Simulation summary

According to DFT-PBEsol, tetragonal In$_2$SbAs (space group P$\bar{4}$m2) has a K$_0$ of 47 GPa.
According to PET-OMAD-S (machine-learned potential), monoclinic W$_2$Nb$_4$C$_3$ (space group C2/m) (remark: without LO-TO splitting) has a highest phonon wavenumber at q = 0 (without LO–TO splitting) of 657 cm⁻¹.
At the DFT-PBE level, BaSrO2 (space group P4/mmm) (at 6 GPa) shows a V/N of 19.0 Å³/atom.
According to DFT-PBE, HfTaN2 (space group P-6m2) has a mean density of states in a window of roughly ±0.2 eV centred on E$_F$ of 0.327 states/eV per atom and a ⟨v$_F$⟩ of 4.892 10⁵ m/s.
According to DFT-PBE, trigonal Zn$_2$MgS$_2$Se (space group P3m1) has an electron effective mass m* of 0.16 m₀.
According to PW91, a sheet of PtSnS$_4$ has a valence band maximum below the vacuum level of 6.19 eV.
At the DFT-PBE level, orthorhombic Nb$_4$Hf$_3$ (space group Fmm2) (-1% uniaxial strain parallel to [010]) shows a V/N of 19.7 Å³/atom.
At the revPBE level, Mg2HfZrO6 (space group Fm-3m) shows a theoretical band gap of 0.94 eV.
According to AM05, monoclinic WSnO$_5$ (space group Pm) (external pressure of 12 GPa) has a theoretical band gap of 0.15 eV.
According to PBE+D3+SOC, KSrCl3 (space group P4/mbm) (remark: doubtful: it includes the strain energy of another functional's geometry) has a formation enthalpy of -2.58 eV atom⁻¹.
At the DFT-PBEsol level, orthorhombic P$_2$O$_5$ (diphosphorus pentoxide) (space group Fdd2) (remark: doubtful) shows a lattice parameter c of 5.440 Å. In the lab, it shows a = 8.115, b = 16.314, c = 5.265 Å (diffraction, on the paper's own axes).
At the DFT-PBE level, orthorhombic Ni$_4$Co$_2$FeMn (space group Pmm2) (+1% uniaxial strain parallel to [100]) shows a magnetization M of 1.43 μB per atom.
According to mBJ, monoclinic NiWO$_4$ (nickel tungstate) (space group P2/c) ((001) plane strained biaxially by +0.75%) has a maximum atom-resolved spin moment of 1.802 μB. Measurements on NiWO4 (P2/c) find an ordered moment of 2.25 μB (for Ni, by neutron diffraction, on a single crystal).
According to PBE+D3(BJ), B1 quicklime (external pressure of 6 GPa) has a theoretical min. direct gap of 3.965 eV. As measured, CaO (NaCl type, Fm-3m) at ambient pressure has a smallest direct gap of 6.88 eV (single crystal, 2 K, direct gap at X point).
According to DFT-PBEsol, tetragonal Ru$_2$YSi$_2$ (space group I4/mmm) has a mean density of states in a window of roughly ±0.2 eV centred on E$_F$ of 0.510 states/eV per atom.
According to SevenNet-l3i5 (machine-learned potential), CoSbO4 (space group I-4m2) (+1.6% biaxial strain in the (100) plane) has a ΔE vs. the undeformed cell of 3.617 meV/atom and a direction-averaged in-plane stress σ$_{ip}$ (positive for tension) of 2.827 GPa.